C6H8N2O2 in P21/c, at 8 GPa | HSE06+D3(BJ) | computed electronic band gap: 2.86 eV
zirconium niobium carbide (ZrNbC₂) in P3̄m1 | HSEsol | computed electronic band gap: 0.00 eV
A15 V3Sn in Pm-3n, -1% biaxial strain in the (111) plane | rev-vdW-DF2 | computed electronic band gap: 0.00 eV [lab value: unstrained V3Sn (Pm-3n): band gap 0 eV (a metal, no gap)]
zinc aluminum selenide in R3̄m, +2% isotropic strain within the (0001) plane | DD-r2SCANH | computed electronic band gap: 2.26 eV [lab value: ZnAl2Se4 (I-4): band gap 3.52 eV (at 13 K, by optical spectroscopy, on a single crystal)]
FeMgIn3 in Pm-3m | HSE (remark: not the ground state; doubtful) | computed electronic band gap: 0.00 eV
As₂Ga₅P₃ in C2 | r²SCAN | computed electronic band gap: 1.74 eV [lab value: GaAs0.4P0.6 (alloy, F-43m): band gap 2.1 eV (300 K)]
intermetallic Np₃Tl in Pm3̄m | r²SCAN | computed electronic band gap: 0.00 eV
intermetallic MnFe₂Co in I4/mmm | HISS (remark: doubtful: it relaxed to a cell whose proportions differ from the given one's by over 8%) | computed electronic band gap: 0.00 eV
niobium silicide (Nb₈Si) in I4/mmm | HSE12 | computed electronic band gap: 0.00 eV
intermetallic Ta₅Mo in Cmmm | r2SCAN-L | computed electronic band gap: 0.00 eV
osmium oxide (Os₄O₅) in Cmcm, same cell size and shape as Fe₄O₅ | HSE12s | computed electronic band gap: 0.00 eV
tetragonal CHN in I4mm, at 4 GPa | M05-2X | computed electronic band gap: 10.89 eV